DFT results

tetragonal AgMgCsTe2 (space group I-4m2) by PET-OMAD-S+D3(BJ) (machine-learned potential) => single-crystal elastic constant C44 17.47 GPa, Voigt-Reuss-Hill Poisson ratio ν_VRH 0.265, longitudinal wave speed c_L in a polycrystal 2.947 km/s, polycrystalline transverse sound velocity 1.666 km/s, Debye temperature from elastic wave velocities 178.1 K
tetragonal Ru3Zr2Hf (space group P4/mmm) by AM05 => cell volume per atom 16.8 Å^3/atom
MoNbAl6 (space group C2/m) by DFT (PBEsol) => computed band-gap energy 0.00 eV
orthorhombic IrAsTe (space group Pmn21), -2% (100) biaxial strain by r2SCAN meta-GGA => d_max from As to its first coordination shell 2.633 Å, out-of-plane strain normal to (100) 1.400 %
rhombohedral ThSrBr6 (space group R-3) by PET-MAD-S 1.6 (machine-learned potential) => bulk modulus 12 GPa
trigonal PtZr2S6 (space group P-3m1), +1% uniaxial strain parallel to [1-100] by r²SCAN+D3(BJ) => ΔE vs. the undeformed cell 0.980 meV per atom, longitudinal stress in uniaxial tension (+) or compression (−) 1.482 GPa
Sc3GaAlN5 (space group R3m), +3% uniaxial strain along [0001], other dimensions held by HSE06 hybrid DFT => computed band-gap energy 3.25 eV
tetragonal Au2RuY3 (space group P4/mmm) by r²SCAN+rVV10 => cell volume per atom 21.5 Å^3/atom
Sr2MgCu (space group P4mm) by DFT (PBEsol) => cell volume per atom 30.3 Å^3/atom
VPt3 (space group Pm-3m), +2% uniaxial strain along [111] by LAK (remark: doubtful) => net magnetic moment μ 0.37 μB per atom; vs lab value: unstrained VPt3 (Pm-3m): saturation moment per atom = 0.025 μB (4.2 K, high-field magnetization to 150 kOe)
RbNiSe2 (space group I-4m2) by DFT (PBEsol) => bulk modulus 35 GPa
tetragonal LuLiOS (space group P4/nmm) by DFT (PBEsol) (remark: doubtful) => hole effective mass m_h* harmonically averaged over directions 0.662 mₑ
AgMnInS3 (space group P1), +2% biaxial strain in the (001) plane by HSE06 hybrid DFT => computed band-gap energy 1.66 eV
monoclinic Ga2Pt4Ca3Sr (space group C2) by HISS => computed band-gap energy 0.00 eV
tetragonal CdCaF4 (space group P4/mmm) by r2SCAN meta-GGA (remark: doubtful: two programs disagree under PBEsol) => Tr(κ_L)/3 at 300 K 4.599 W m⁻¹ K⁻¹, in-plane (⊥ c) lattice thermal conductivity at 300 K 4.772 W m⁻¹ K⁻¹, lattice contribution to the c-axis thermal conductivity at 300 K 4.253 W m⁻¹ K⁻¹, isotropic average of the lattice thermal conductivity tensor at 300 K in the absence of isotopic disorder 4.614 W m⁻¹ K⁻¹
monoclinic Ga2Au2SSe3 (space group C2) by r2SCAN meta-GGA => shear modulus (VRH average) 15.76 GPa, Young's modulus E in the Hill approximation 40.62 GPa, Voigt-Reuss-Hill Poisson ratio ν_VRH 0.289, longitudinal wave speed c_L in a polycrystal 2.764 km/s, polycrystalline transverse sound velocity 1.506 km/s, Debye temperature from elastic wave velocities 173.5 K
Al4CN2O (space group I-42m), at 12 GPa by DFT (PBEsol) => wavenumber of the lowest-lying optical phonon at the Brillouin zone centre (negative if imaginary) 299.3 cm^-1, Tr(κ_L)/3 at 300 K 139.1 W m⁻¹ K⁻¹, in-plane (⊥ c) lattice thermal conductivity at 300 K 140.7 W m⁻¹ K⁻¹, lattice contribution to the c-axis thermal conductivity at 300 K 135.8 W m⁻¹ K⁻¹, isotropic average of the lattice thermal conductivity tensor at 300 K in the absence of isotopic disorder 139.3 W m⁻¹ K⁻¹
Mo2Si3C5 (space group R3m), -1% biaxial strain in the (0001) plane by r2SCAN meta-GGA => cell volume per atom 11.1 Å^3/atom
orthorhombic ordered AlP0.5As0.5 (space group Pmc21), using the Al2PSb cell parameters by DFT (PBEsol) => computed band-gap energy 1.51 eV
monoclinic Cd2Si2As3N (space group C2) by HSE06 hybrid DFT (remark: doubtful: it includes the strain energy of another functional's geometry) => energy of mixing ΔE_mix (reference states: CdSiAs2 and CdSiN2, both in space group I-42d) 108.0 meV per atom
Co2Pd3Pt3 (space group Fmmm) by r2SCAN meta-GGA => average bond length from Pd to its 12 closest atoms 2.727 Å
Cu2SiS3 (space group Cmc21), -2% uniaxial strain along [100] by r2SCAN meta-GGA (remark: without LO-TO splitting) => ω_max(Γ) 561 cm^-1
beta-GaCo, shear strain of +2.25% between the [001] and [110] directions by HSE06 hybrid DFT => wavenumber of the lowest-lying optical phonon at the Brillouin zone centre (negative if imaginary) 226.3 cm^-1
Y2Fe4Si3Ge (space group Amm2), +2.4% biaxial strain in the (001) plane by PET-OMat-S (machine-learned potential) => wavenumber of the lowest-lying optical phonon at the Brillouin zone centre (negative if imaginary) 109.4 cm^-1